Simulation summary

We ran bond-order (force field) on ZnCd3Te4 (P-43m) and found that its formation energy referenced to the F-43m phases of CdTe and ZnTe is 10.14 meV atom⁻¹.
We ran DFT-PBEsol on TiPdZn2 (#216) and found that its bulk modulus is 146 GPa.
We ran vdW-DF-cx on wurtzite cadmium sulphide (sheared by +0.75% between the [0001] and [1-100] axes) and found that its lowest zone-center optical phonon frequency (negative if imaginary) is 31.51 cm⁻¹.
When La3Au3SbAs2H3 (#146) is calculated with mTASK, the hole effective mass (harmonic mean over directions) is 0.184 m0.
When La2Ni2SiP (#187) is calculated with DFT (r2SCAN) (remark: doubtful), the intraband plasma frequency ω_p (E ∥ c) is 0.646 eV.
We ran HSEsol on TiV4W (#216) (under biaxial strain of +2% in the (001) plane) and found that its calculated band gap is 0.00 eV.
When BaHfBi2 (#166) is calculated with hybrid DFT (HSE06), the lowest zone-center optical phonon frequency (negative if imaginary) is 70.92 cm⁻¹.
When Ba2ScAsS6 (Fm-3m) is calculated with rVV10 (remark: doubtful: it includes the strain energy of another functional's geometry), the formation enthalpy is -1.36 eV/atom.
When Cu2HgSiS4 (#7) (sheared by +3% between the [001] and [010] axes) is calculated with hybrid DFT (HSE06), the calculated lowest direct band-gap energy E_dir is 1.950 eV, the E_strain is 1.492 meV atom⁻¹ and the shear stress is 0.813 GPa.
We ran DFT (r2SCAN) on In4AlP3Sb2 (#44) (remark: without LO-TO splitting) and found that its highest phonon wavenumber at q = 0 (without LO–TO splitting) is 364 cm⁻¹.
When Ca2PbSb2 (#71) is calculated with WC, the calculated band gap is 0.00 eV.
We ran SCAN+rVV10 on V3Pd (Cmmm) and found that its electronic density of states near the Fermi level (within about 0.2 eV) is 1.025 states/eV per atom and its mean Fermi velocity ⟨v_F⟩ is 3.198 10⁵ m/s.
When elpasolite-type Cs2NaAlF6 (under biaxial strain of -2% in the (001) plane) is calculated with DFT-PBEsol (remark: without LO-TO splitting), the highest phonon wavenumber at q = 0 (without LO–TO splitting) is 529 cm⁻¹.
We ran DD-PBE0+SOC on ZnTeO4 (#13) (under biaxial strain of +2.4% in the (010) plane) and found that its calculated band gap is 3.29 eV.
We ran hybrid DFT (HSE06) on In2AlN3 (#164) (under biaxial strain of -1.6% in the (0001) plane) and found that its calculated lowest direct band-gap energy E_dir is 2.397 eV.
When NiAuSn4 (P4/mmm) is calculated with DFT-PBEsol, the lowest zone-center optical phonon frequency (negative if imaginary) is 59.75 cm⁻¹, the phonon contribution to the basal-plane electrical resistivity at 300 K is 13.43 μΩ cm, the 300 K lattice-scattering resistivity along c is 14.03 μΩ cm, the dimensionless electron–phonon coupling λ_el-ph is 0.482 and the electron mean free path λ (300 K) is 8.483 nm.
We ran HISS on NiAs-type TiSe (P63/mmc) (+1% biaxial strain in the (11-20) plane) and found that its volume is 16.6 Å³ per atom. Measurements on unstrained TiSe (P63/mmc) find a volume of 17.06 Å³/atom (diffraction).
We ran PET-OMat-S (machine-learned potential) on MnGa (Cmcm) and found that its lowest zone-center optical phonon frequency (negative if imaginary) is 50.36 cm⁻¹.
When antimony selenoiodide (#156) is calculated with r2SCAN+D3(BJ) (remark: doubtful), the lattice thermal conductivity κ_L along c at 300 K is 0.716 W/m·K.
We ran DFT (r2SCAN) on Ti3C2N (P-3m1) (on the lattice of Zr3C2N) and found that its lowest zone-center optical phonon frequency (negative if imaginary) is -27.99 cm⁻¹.
We ran DFT (r2SCAN) on BeZn2S2Te (#44) and found that its calculated band gap is 1.87 eV.
We ran PET-OMat-S (machine-learned potential) on YZn3Ni2 (#65) and found that its lowest zone-center optical phonon frequency (negative if imaginary) is 22.36 cm⁻¹.
When Hf4ZrTiN4 (#10) is calculated with SevenNet-0 (machine-learned potential), the transverse elastic wave velocity in the polycrystal is 1.989 km s⁻¹ and the Debye characteristic temperature from elastic data is 280.6 K.
When Ga3AlNSb3 (Pm) is calculated with SOGGA11, the electronic density of states near the Fermi level (within about 0.4 eV) is 0.256 states/eV per atom.
When Ba2AuInO4 (#123) is calculated with MACE-MPA-0 (machine-learned potential) (remark: doubtful: the cell is unstable against strain in DFT), the c11 is 139.1 GPa, the c12 is 45.12 GPa, the c13 is 42.22 GPa, the c33 is 152.2 GPa and the c44 is -5.39 GPa.
We ran DFT (LDA) on NaAgF2 (#11) (-1% axial strain in the [100] direction) and found that its volume is 12.4 Å³ per atom.
We ran SCAN+rVV10 on BaY2O4 (Cmcm) and found that its calculated lowest direct band-gap energy E_dir is 3.444 eV.
We ran DFT-PBEsol on K2SrLa3Ca6 (#107) and found that its electronic density of states near the Fermi level (within about 0.4 eV) is 1.378 states/eV per atom, its Hill shear modulus is 7.41 GPa, its isotropic Young's modulus in the Voigt–Reuss–Hill (VRH) scheme is 18.72 GPa, its c11 is 25.88 GPa, its c12 is 3.33 GPa and its c13 is 11.50 GPa.
When SrCaY2Au4Zn4 (#12) (under biaxial strain of -2.4% in the (001) plane) is calculated with HISS (remark: doubtful: the average over energy may be far from the value at the Fermi level itself, and can even change the other way), the electronic density of states near the Fermi level (within about 0.4 eV) is 0.494 states/eV per atom.
When GaAlS3 (#161) is calculated with DFT-PBEsol, the hole effective mass (harmonic mean over directions) is 0.603 m0, the Hill shear modulus is 44.63 GPa, the isotropic Young's modulus in the Voigt–Reuss–Hill (VRH) scheme is 116.4 GPa, the c11 is 170.9 GPa and the c12 is 77.43 GPa.
We ran SevenNet-l3i5 (machine-learned potential) on Ti2Ta5W (C2) and found that its bulk modulus is 181 GPa.
When K2Li4BiAs (#25) is calculated with PET-MAD-S 1.6 (machine-learned potential), the formation enthalpy is -0.65 eV/atom.